Computed values

1. Ca2GeO4 (space group P21/c): DFT-PBEsol mean atomic volume 14.1 Å³ per atom [measured: Ca2GeO4 (Pnma): volume = 14.46 Å³/atom (295 K, diffraction)]
2. InP (indium phosphide) (space group R-3m): DFT-PBE modulus of rigidity (Hill average) 29.87 GPa, Young's modulus (Voigt–Reuss–Hill average) 75.17 GPa, C11 93.79 GPa, C12 31.28 GPa, C13 22.38 GPa [measured: InP (F-43m): shear modulus = 33 GPa, Young's modulus = 86 GPa]
3. PbSi3C2Ge2 (space group P3m1), P = 4 GPa: DFT-PBE lattice parameter a 3.168 Å, lattice constant c 14.66 Å, crystal density 6.002 g/cm³, nearest-neighbor distance averaged over all atoms 2.177 Å, mean distance between the lead site and the 4 closest atoms 3.130 Å
4. Y2Fe2O5 (yttrium iron oxide) (space group Pbam): PBE+U enthalpy of formation -2.69 eV atom⁻¹
5. perovskite LuCrO3, P = 3 GPa: PBE0 (remark: not the ground state) net magnetization 0.60 μ_B/atom
6. WMo2Si6 (tungsten molybdenum silicide) (space group C222), uniaxially strained by -2.4% along [001]: TPSS mean atomic volume 13.2 Å³ per atom
7. rock-salt LiCl, uniaxially strained by +1.6% along [001]: DFT-PBE computed direct band gap 6.190 eV [measured: unstrained LiCl (Fm-3m): band gap = 9.5 eV (approximate, exciton absorption not clearly separated, optical absorption)]
8. Hf4ZrN5 (space group I4/mmm): DFT-PBE mean atomic volume 11.7 Å³ per atom
9. Mg2ZnO3 (magnesium zinc oxide) (space group P-3m1), ε = +3% along [0001], all other strain components zero: GW (G₀W₀@PBE) computed direct band gap 4.567 eV
10. Zn4SSe2Te (space group P3m1): AM05 harmonic mean of the directional hole effective masses 0.299 m0
11. Y2TaNbO8 (yttrium tantalum niobium oxide) (space group C2), uniaxially strained by +1.5% along [010]: DFT (r2SCAN) maximum first-shell bond length around tantalum 1.937 Å, mean strain normal to the load axis -0.312 %
12. HfZrO4 (hafnium zirconium oxide) (space group Pmmn), -1% (001) biaxial strain: PET-MAD-S 1.6 (machine-learned potential) mean atomic volume 11.0 Å³ per atom